| crystal | symmetry | system | experiment | method | remark | result |
|---|---|---|---|---|---|---|
| chalcopyrite AgAlSe2 | - | - | band gap = 2.55 eV | MS-PBEl | - | calculated VBM–CBM gap 1.57 eV |
| ordered Ge0.25Si0.75 | P3m1 | -1.2% isotropic strain within the (0001) plane | - | mBEEF | - | E_strain 5.017 meV per atom; half-trace of the in-plane stress tensor (compression negative) -3.204 GPa |
| OsB2 | P63/mmc | - | OsB2 (orthorhombic, Pmmn): resistivity = 36 μΩ cm (ceramic, 300 K, four-probe ac resistivity) | GGA-PBEsol | - | resistivity ρ at 300 K 42.0 uOhm cm |
| Sr3BPO3 | P63/mmc | - | - | PBEsol+D3(BJ) | - | calculated VBM–CBM gap 2.12 eV |
| B6P5N | P-62m | - | - | RPA@r2SCAN | doubtful: the cell and its end members may not have kept one structure | formation energy referenced to the P63/mmc phases of BN and BP 174.4 meV per atom |
| Au5Al | Cmmm | - | - | EAM (force field) | - | wavenumber of the lowest-lying optical phonon at the Brillouin zone centre (negative if imaginary) 67.56 cm-1 |
| CoPtCu | Imm2 | - | - | PET-OMat-S (machine-learned potential) | - | K0 186 GPa |
| TiMoCo2 | Cmmm | - | - | r²SCAN | - | E_form 0.02 eV per atom |
| Sn2SiGe4C | Cm | - | - | HSE06 | - | calculated VBM–CBM gap 0.00 eV |
| Ca2VO3 | Immm | - | - | HISS | - | electron band mass 0.91 m_e |
| Zr6NiGa2 | P-62m | at 2 GPa | - | HSE06 | - | calculated VBM–CBM gap 0.00 eV |
| PbCd3SeTe3 | Pmm2 | - | - | r²SCAN | - | electron band mass 0.27 m_e |